Calculated properties

* γ-GaSe in R3m, no. 160, under uniaxial strain of -0.8% in the [11-20] direction: rVV10 volume 26 Å3/atom; vs measured: unstrained GaSe (P63/mmc): volume = 24.24 Å³/atom (diffraction)
* AgPbAlTe3 in Cm, no. 8: PET-OMat-S+D3(BJ) (machine-learned potential) lowest zone-centre optic mode frequency (negative when imaginary) 23.09 cm-1
* HgZnSeTe in R3m: DFT-PBEsol (remark: without LO-TO splitting) top zone-centre optical mode 174 cm-1
* Zn2SnSe2S2 in C2, no. 5: DFT-HSE06 average distance between Se and its 3 nearest neighbours 2.495 Å, average distance between S and its 3 nearest neighbours 2.380 Å
* Mg3Cu3Ge in R-3m, no. 166: PET-MAD-S 1.6 (machine-learned potential) single-crystal elastic constant C44 30.72 GPa, νH 0.290, longitudinal wave velocity of the polycrystalline aggregate 4.915 km/s, shear sound speed (polycrystalline) 2.673 km/s, θD from elastic constants 350.2 K
* half-Heusler ZrIrSb: DD-RSH-CAM calculated Eg 1.9 eV; vs measured: optical gap = 1.9 eV (diffuse reflectance)
* Ag6CuNiIn4 in Cm, no. 8: BLYP (remark: doubtful) density of states within about 0.4 eV of the Fermi energy 0.336 states/eV per atom
* In4GaP4As in Imm2, no. 44: DFT-r2SCAN formation enthalpy -0.4 eV per atom
* HgZn3S3Se in R3m: DFT-r2SCAN formation enthalpy -0.8 eV per atom
* CaRuO3 in Cmcm, no. 63: DFT-r2SCAN bulk modulus B 182 GPa
* SnPtS2Se2 in P-3m1, no. 164, -2% equibiaxial strain in (0001): rev-vdW-DF2 (remark: without LO-TO splitting) top zone-centre optical mode 328 cm-1
* B1 HfN, +5.4% shear deformation between [110] and [001]: SG4 lowest zone-centre optic mode frequency (negative when imaginary) 509.4 cm-1